According to r2SCAN+rVV10, Sn3Sb4 (R-3m, no. 166) has a volume of 29 Å³ per atom.

According to DFT-HSE06, CdAl4Sb4S (Cm) has a volume of 28 Å³ per atom.

At the r2SCAN+rVV10 level, Zn3CrO6 (P-1, no. 2) shows a volume of 11 Å³ per atom.

At the r2SCAN+U level, Ba6Y2Fe4O15 (P2/c, no. 13) shows a volume of 16 Å³ per atom.

According to DFT-r2SCAN, KCu(CO3)F (Pmc21) has a volume of 13 Å³ per atom. In experiments on it, the volume is 12.87 Å³/atom (diffraction).

At the DFT-r2SCAN level, triiron silicide (P4/mmm, no. 123) shows a volume of 11 Å³ per atom. In the lab, Fe3Si (Fm-3m) shows a volume of 11.34 Å³/atom (diffraction).

At the rev-vdW-DF2 level, beta-gold monoselenide shows a volume of 23 Å³ per atom. Measurements on it find a volume of 23.02 Å³/atom (diffraction).

At the rev-vdW-DF2 level, GeAsTe (C2/m, no. 12) shows a volume of 27 Å³ per atom.

According to DFT-HSE06, CaSn4Te5 (I4/mmm, no. 139) has a volume of 32 Å³ per atom.

At the DFT-r2SCAN level, HgZnSeS (R3m, no. 160) shows a volume of 24 Å³ per atom.

According to DFT-HSE06, AgPN2 (I-42d) has a volume of 11 Å³ per atom.

At the DFT-r2SCAN level, W3CoB3 (Cmcm, no. 63) shows a volume of 10 Å³ per atom. As measured, W3CoB3 (Cmcm) has a volume of 10.24 Å³/atom (diffraction).